QSGW with the vertex predicts that YAlSe3 (space group Pm) has a band gap by QSGW with the vertex of 3.29 eV and a least direct gap by QSGW with the vertex of 3.35 eV. QSGW with the vertex gives In5P3Te3 (space group Pmm2) a band gap by QSGW with the vertex of 0.56 eV and a least direct gap by QSGW with the vertex of 0.56 eV. QSGW with the vertex gives Al2BiP (space group P-4m2) a band gap by QSGW with the vertex of 0.97 eV and a least direct gap by QSGW with the vertex of 1.06 eV. QSGW with the vertex gives Ba3Y2O6 (space group I4/mmm) a band gap by QSGW with the vertex of 5.50 eV and a least direct gap by QSGW with the vertex of 5.50 eV. QSGW with the vertex gives NaBaSn (space group Imm2) a band gap by QSGW with the vertex of 0.15 eV and a least direct gap by QSGW with the vertex of 0.35 eV. QSGW with the vertex gives BiGeTe3 (space group P-31m) a band gap by QSGW with the vertex of 0.54 eV and a least direct gap by QSGW with the vertex of 0.59 eV. QSGW with the vertex predicts that Sn5Se4 (space group P21/c) has a band gap by QSGW with the vertex of 0.42 eV and a least direct gap by QSGW with the vertex of 0.78 eV. QSGW with the vertex predicts that YTa3N6 (space group P21/m) has a band gap by QSGW with the vertex of 1.14 eV and a least direct gap by QSGW with the vertex of 1.14 eV. QSGW with the vertex gives BeGa2GeN4 (space group I-42m) a band gap by QSGW with the vertex of 4.61 eV and a least direct gap by QSGW with the vertex of 4.61 eV. QSGW with the vertex gives Ca3MgO4 (space group Cmmm) a band gap by QSGW with the vertex of 7.52 eV and a least direct gap by QSGW with the vertex of 7.52 eV. QSGW with the vertex gives MgZn7O8 (space group P3m1) a band gap by QSGW with the vertex of 4.62 eV. QSGW with the vertex predicts that BiS2 (space group C2/m) has a band gap by QSGW with the vertex of 1.76 eV and a least direct gap by QSGW with the vertex of 1.99 eV. In the lab, it shows a band gap of 1.1 eV (monoclinic high-pressure phase, powder, UV-Vis-NIR spectroscopy).